Simulation summary

Crystal & Symmetry & Case & experimental value & Theory & Result \\
\hline
AlSr$_{2}$O$_{3}$H & I4mm & +3% biaxial strain in (110), no Poisson relaxation & - & DFT-HSE06 & calculated minimum direct band gap 5.734 eV \\
magnesium nitride (Mg$_{3}$N$_{2}$) & P6$_{3}$/mmc & +3% biaxial strain in (0001), no Poisson relaxation & unstrained Mg3N2 (anti-bixbyite, Ia-3): band gap = 2.8 eV & DFT-HSE06 & calculated minimum direct band gap 2.273 eV \\
Cs3RbCu2P2 & Pm & - & - & DFT-HSE06 & calculated minimum direct band gap 1.684 eV \\
SnHg$_{2}$CdTe$_{4}$ & I$\bar{4}$ & - & - & CAM-B3LYP & calculated minimum direct band gap 3.822 eV \\
MgBaOPo & P6$_{3}$mc & - & - & DFT-HSE06 & calculated minimum direct band gap 2.582 eV \\
Ga$_{6}$InAs$_{5}$Sb$_{2}$ & Imm2 & under 1.5 GPa & - & HSEsol & calculated minimum direct band gap 0.584 eV \\
KBiF6 & P312 & - & - & DFT-PBEsol & calculated minimum direct band gap 3.424 eV \\
Cd3BeS3Te & R3m & - & - & GW (G0W0@r2SCAN) & calculated minimum direct band gap 2.258 eV \\
Au2CdI4 & I-42m & - & - & DFT-PBEsol & calculated minimum direct band gap 0.759 eV \\
AlGaB$_{2}$N$_{4}$ & R3m & biaxially strained by -1% in the (0001) plane & - & DFT-HSE06 & calculated minimum direct band gap 4.980 eV \\
NaK$_{2}$RbCl$_{4}$ & P2/m & - & - & GW (G0W0@r2SCAN) & calculated minimum direct band gap 8.039 eV \\
Zr$_{2}$HfC$_{3}$ & P3m1 & biaxially strained by -1.6% in the (0001) plane & - & mTASK & calculated minimum direct band gap 1.038 eV \\
YLaO$_{4}$ & P1 & biaxially strained by +4.5% in the (010) plane & - & PBEsol0 & calculated minimum direct band gap 5.460 eV; E(ε) − E(0) 30.83 meV per atom; average in-plane stress (tensile positive) 7.111 GPa \\
Ba4SSe3 & Cmmm & -2.4% biaxial strain in the (100) plane & - & r2SCAN+SOC & calculated minimum direct band gap 2.186 eV \\
ordered Mg$_{0.5}$Zn$_{0.5}$O & R$\bar{3}$m & - & Mg0.5Zn0.5O (alloy, P63mc): band gap = 4.5 eV (film) & DFT-HSE06 & calculated minimum direct band gap 4.817 eV \\
SrSe3 & P-421m & on the lattice of SrS3 & - & GW (G0W0@HSE06) & calculated minimum direct band gap 2.441 eV \\